First-principles data

1. Li4Al3 [Immm]: r²SCAN (remark: without LO-TO splitting) highest zone-center phonon 392 cm-1
2. In2Sc2LaN5 [C2/m, no. 12]: r²SCAN (remark: without LO-TO splitting) highest zone-center phonon 576 cm-1
3. Ca2MgNAs [P4/mmm]: PET-OMAD-S (machine-learned potential) (remark: without LO-TO splitting) highest zone-center phonon 570 cm-1
4. WRu5Al4 [P4/mmm]: SevenNet-l3i5 (machine-learned potential) (remark: without LO-TO splitting) highest zone-center phonon 360 cm-1
5. Ga2InN3 [P3m1, no. 156], on the lattice of InAl2N3: r²SCAN (remark: without LO-TO splitting) highest zone-center phonon 781 cm-1
6. Co2SrB2N [I4/mmm, no. 139], at 5 GPa: r²SCAN (remark: without LO-TO splitting) highest zone-center phonon 1129 cm-1
7. PtPdBa2Ge6 [Amm2, no. 38]: r²SCAN (remark: without LO-TO splitting) highest zone-center phonon 217 cm-1
8. OsNbLiGe [F-43m, no. 216]: r²SCAN (remark: without LO-TO splitting) highest zone-center phonon 422 cm-1
9. CuAg [Pmmn]: PBEsol (remark: without LO-TO splitting) highest zone-center phonon 211 cm-1
10. Y2CuZnSb2O2 [P-4m2]: HSE06 (remark: without LO-TO splitting) highest zone-center phonon 504 cm-1
11. magnesium oxide (MgO) [P4_2/mnm, no. 136]: r²SCAN (remark: without LO-TO splitting) highest zone-center phonon 635 cm-1 [measured: MgO (rocksalt, Fm-3m): highest zone-centre phonon = 401 cm⁻¹ (powder, IR absorption)]
12. SnPb5Te6 [C2/m, no. 12], +1.5% biaxial strain in the (100) plane: HSE06 (remark: without LO-TO splitting) highest zone-center phonon 105 cm-1
13. In2AgAuO4 [P-6m2, no. 187], at 4 GPa: PBEsol (remark: without LO-TO splitting) highest zone-center phonon 669 cm-1
14. TlMgYCl6 [P312]: PET-OMat-S (machine-learned potential) (remark: without LO-TO splitting) highest zone-center phonon 278 cm-1
15. Al2Cu2SeS3 [C2, no. 5], +2% uniaxial strain along [010]: PBEsol (remark: without LO-TO splitting) highest zone-center phonon 426 cm-1
16. InAuNi2 [P4/mmm, no. 123]: PBEsol (remark: without LO-TO splitting) highest zone-center phonon 228 cm-1